Calculated properties

DFT-PBEsol gives CoPt5Cu6 in P-62m a K0 of 219 GPa.
DFT-PBEsol predicts that Zr8AgAuIn2 in C2/m (ε_biax = +1% in the (001) plane) has a density of states N(E) averaged over approximately EF ± 0.4 eV of 0.923 states/eV per atom and an average in-plane stress (σxx + σyy)/2 (tensile > 0) of 1.220 GPa.
r2SCAN+D3(BJ)+SOC gives WMo3S8 in P-6m2 a theoretical smallest valence-to-conduction band gap at the same k-point of 1.392 eV.
PET-MAD-S 1.6 (machine-learned potential) gives Ca2Ge2Te3Se in Pm an E_f of -0.97 eV per atom.
Experimentally, NbSi2 (P6222) has a volume of 14.60 Å³/atom (diffraction). DFT-HSE06 predicts that NbSi2 in Cmcm has a cell volume per atom of 14.8 Å³ per atom.
PET-OMat-S (machine-learned potential) gives BaSn2Ge2 in I4/mmm a GH of 6.27 GPa, a Young's modulus E in the Hill approximation of 17.99 GPa, a C11 of 50.99 GPa, a C12 of 40.70 GPa, a C13 of 43.04 GPa and a C33 of 72.06 GPa.
PET-OMat-S (machine-learned potential) predicts that CdZnSeTe in P3m1 (remark: without LO-TO splitting) has a highest optical phonon frequency at Γ of 207 cm⁻¹.
DFT-r2SCAN gives In2Ga2AlSb5 in R3m a cell volume per atom of 31.5 Å³ per atom.
MS-PBEl predicts that LaNiAs in I41md (on the lattice of LaPtAs) has a density of states N(E) averaged over approximately EF ± 0.2 eV of 0.544 states/eV per atom.
DFT-r2SCAN gives SrCo2Ga2 in I4/mmm an E_f of -0.14 eV per atom.
DFT-HSE06 gives HfMoGe in Pnma (+0.5% uniaxial strain parallel to [010]) a theoretical Eg of 0.00 eV.
rVV10 predicts that Pt3TeO2Se3 in Cm has a Debye characteristic temperature from elastic data of 213.7 K.
DFT-HSE06 predicts that Zn5S3SeTe in R3m (ε_biax = -1.5% in the (10-10) plane) has a theoretical smallest valence-to-conduction band gap at the same k-point of 1.178 eV, an energy difference ΔE with respect to the unstrained lattice of 3.822 meV/atom and an average in-plane stress (σxx + σyy)/2 (tensile > 0) of -1.853 GPa.
DFT-r2SCAN gives Ba2ZnGe in Amm2 (in the Ba2SnGe lattice) a density of states N(E) averaged over approximately EF ± 0.2 eV of 0.749 states/eV per atom and an average band velocity magnitude at EF of 1.947 10⁵ m/s.
DFT-PBEsol predicts that SrCd2P2 in P-3m1 (remark: without LO-TO splitting) has a highest optical phonon frequency at Γ of 256 cm⁻¹.
r2SCAN+D4 gives BaSr5SSe3Te2 in Cm a cell volume per atom of 33.2 Å³ per atom.